Cd3SSeTe (P3m1) by GGA-PBEsol -> lowest optical phonon at the zone centre (negative if imaginary) 24.30 cm⁻¹
Nb3As (Pm-3n, No. 223), +1.12% [001]/[110] shear strain by r²SCAN (remark: doubtful) -> density of states within about 0.2 eV of the Fermi level 0.409 states/eV per atom
AlGaPSb (R3m, No. 160), (10-10) in-plane biaxial strain of +3%, no out-of-plane cell relaxation by HSE -> calculated smallest direct gap 0.740 eV
Fe2P-type BaCl2 by PBE+D3 -> calculated smallest direct gap 4.689 eV
β-quartz GeO2 by GGA-PBEsol -> mean electron mass 0.39 m_e
MgSnAs2 (R3m), -0.75% uniaxial strain along [11-20] by GGA-PBEsol -> volume 27.5 Å³/atom
delafossite-type TaCuN2, +2.4% equibiaxial strain in (0001) by r²SCAN -> volume 12.9 Å³/atom; vs measured: unstrained TaCuN2 (R-3m): volume 12.38 Å³/atom (293 K, diffraction)
AuCoHfLa (Amm2, No. 38) by PET-OMat-S (machine-learned potential) -> energy of formation -0.31 eV/atom
GeSi2 (I-4m2, No. 119), +0.5% equibiaxial strain in (001) by MACE-MPA-0 (machine-learned potential) -> volume 21.4 Å³/atom
Pb2RbI5 (I4/mcm, No. 140), at 4 GPa by PBE0@PBE -> calculated smallest direct gap 3.001 eV
Nb6CN2 (P312) by GGA-PBEsol -> volume 13.3 Å³/atom
ordered InP0.5Sb0.5 (P3m1, No. 156), +0.5% equibiaxial strain in (0001) by MACE-MPA-0 (machine-learned potential) -> volume 31.4 Å³/atom
NbMoN2 (P-3m1), +2% biaxial strain in the (11-20) plane by GGA-PBEsol -> density of states within about 0.2 eV of the Fermi level 0.418 states/eV per atom, energy relative to the unstrained cell 17.62 meV/atom, mean in-plane stress, positive in tension 13.49 GPa
Ba2Sb2O5 (P21/c), +1% biaxial strain in the (001) plane by r²SCAN -> energy relative to the unstrained cell 1.463 meV/atom, mean in-plane stress, positive in tension 1.449 GPa
Re2GaCsO6 (P4/mmm, No. 123), -2% equibiaxial strain in (001) by GGA-PBEsol (remark: doubtful) -> largest spin moment on one atom 0.217 μB, energy relative to the unstrained cell 13.89 meV/atom
ZrHfGe2O8 (I-4, No. 82) by MACE-MPA-0+D3(BJ) (machine-learned potential) -> elastic constant C44 77.62 GPa, Poisson's ratio (Hill average) 0.312, longitudinal speed of sound in a polycrystal 6.964 km/s, transverse speed of sound in a polycrystal 3.642 km/s, elastic Debye temperature 553.0 K
Zn3Hg3Mg2S8 (P3m1, No. 156), +2% equibiaxial strain in (0001) by GGA-PBE -> lattice constant a 4.113 Å, lattice constant c 26.15 Å, density 4.781 g/cm³, mean distance to the nearest neighbour 2.453 Å, shortest distance from Zn to its first shell of neighbours 2.352 Å, longest distance from Zn to its first shell of neighbours 2.471 Å
ordered Sc2S1.5Se1.5, two-dimensional structure by GGA-PBE -> lattice constant a 3.810 Å, lattice constant b 6.602 Å, mean distance to the nearest neighbour 2.571 Å, height between the outermost atoms 6.210 Å
ordered In0.2Ga0.8Sb (R3m, No. 160), -1.5% [0001] uniaxial strain, lateral dimensions fixed by GGA-PBEsol -> energy relative to the unstrained cell 2.194 meV/atom, uniaxial stress, positive in tension -1.443 GPa
PtNiAuZn (F-43m) by GGA-PBEsol -> density 15.49 g/cm³, mean distance to the nearest neighbour 2.619 Å, lattice constant a 6.049 Å, mean distance from the Pt site to its 8 nearest neighbours 2.619 Å
ordered MoS1.5Se0.5, two-dimensional structure, biaxial in-plane strain ε = +1.2% by r²SCAN (remark: doubtful) -> electron affinity 4.68 eV
HgPb2S2Te (P3m1, No. 156) by PBE+D3(BJ) -> bulk modulus 27 GPa
Cd3SSe2 (R3), +2% biaxial strain in the (0001) plane by HSE06@PBE -> calculated smallest direct gap 1.482 eV
NiMgK2F6 (P4/mmm, No. 123) by PBE+U -> net moment 0.00 μB/atom